Calculated properties

With r2SCAN, we obtain for tetragonal Gd₂Ba₃O₇ (I4/mmm, No. 139) (remark: has imaginary modes; without LO-TO splitting) a top zone-centre optical mode of 501 1/cm.
Calculations on Al4C2SeS (I-4) with r2SCAN (remark: without LO-TO splitting) yield a top zone-centre optical mode of 760 1/cm.
With r2SCAN+U, we obtain for monoclinic CoCuF₅ (C2/c, No. 15) (remark: has imaginary modes; without LO-TO splitting) a top zone-centre optical mode of 618 1/cm.
Calculations on rhombohedral barium aluminum tantalate (R-3m, No. 166) with r2SCAN (remark: without LO-TO splitting) yield a top zone-centre optical mode of 814 1/cm.
Calculations on orthorhombic Co₂SeO₃F₂ (Pnma, No. 62) with r2SCAN+U (remark: without LO-TO splitting) yield a top zone-centre optical mode of 832 1/cm.
With r2SCAN+U, we obtain for Sr4MnTaO8 (Cmmm) (remark: has imaginary modes; without LO-TO splitting) a top zone-centre optical mode of 840 1/cm.
With r2SCAN+rVV10, we obtain for BaZn2As2 (Fddd) (remark: without LO-TO splitting) a top zone-centre optical mode of 238 1/cm.
Calculations on triclinic FeCu₂AsO₆ (P1, No. 1) with r2SCAN+U (remark: without LO-TO splitting) yield a top zone-centre optical mode of 699 1/cm.
With r2SCAN+U, we obtain for Co2FeO4 (Imma) (remark: without LO-TO splitting) a top zone-centre optical mode of 682 1/cm.
With r2SCAN, we obtain for monoclinic SnCdCu₂Se₃S (Cm, No. 8) (remark: without LO-TO splitting) a top zone-centre optical mode of 309 1/cm.
With r2SCAN+rVV10, we obtain for InIrF6 (C2/m) (remark: without LO-TO splitting) a top zone-centre optical mode of 635 1/cm.
With r2SCAN+U, we obtain for orthorhombic MoSnO₄ (Cmmm, No. 65) (remark: without LO-TO splitting) a top zone-centre optical mode of 774 1/cm. Measurements on MoSnO4 (P213) find a highest zone-centre phonon of 911 cm⁻¹ (nanostructure, Raman).
With r2SCAN, we obtain for La2AgCuO2Te2 (P-4m2) (remark: without LO-TO splitting) a top zone-centre optical mode of 407 1/cm.
Calculations on monoclinic KGdW (C2/c, No. 15) with r2SCAN (remark: without LO-TO splitting) yield a top zone-centre optical mode of 939 1/cm.
With r2SCAN+U, we obtain for tetragonal AlMoO₉P₂ (P4/ncc, No. 130) (remark: without LO-TO splitting) a top zone-centre optical mode of 1268 1/cm.
Calculations on monoclinic barium tetrafluoroborate (C2/m, No. 12) with r2SCAN (remark: without LO-TO splitting) yield a top zone-centre optical mode of 1108 1/cm.